DFT (r2SCAN) run on Fe4Ni4N (I4/mmm) finished: bulk modulus K = 195 GPa
r2SCAN+rVV10 run on Mo5S16 (P1, triclinic) finished: bulk modulus K = 34 GPa
DFT (r2SCAN) run on L12 Co3Pt finished: bulk modulus K = 207 GPa
DFT (r2SCAN) run on NaFeB2O6 (C2/c, monoclinic) finished: bulk modulus K = 170 GPa
DFT (r2SCAN) run on Na2AgSiO4 (C2/c, monoclinic) finished: bulk modulus K = 79 GPa
r2SCAN+U run on BaCuO2 (I41/amd) finished: bulk modulus K = 91 GPa; vs measured: BaCuO2 (Im-3m): bulk modulus 114 GPa
r2SCAN+U+rVV10 run on ZnMnGeO4 (Pnma) finished: bulk modulus K = 133 GPa
DFT (PBEsol) run on BaRhO3 (Pnma) finished: bulk modulus K = 77 GPa
DFT (r2SCAN) run on Mn2CoPt (P4/mmm, tetragonal) finished: bulk modulus K = 175 GPa
r2SCAN+rVV10 run on Bi2GeTe4 (R-3m) finished: bulk modulus K = 32 GPa
DFT (r2SCAN) run on Sr7Al6ZrO18 (R-3, rhombohedral) finished: bulk modulus K = 152 GPa
DFT (r2SCAN) run on orthorhombic perovskite calcium iridate finished: bulk modulus K = 194 GPa; vs measured: bulk modulus 198 GPa (single crystal, single-crystal compression to 8 GPa)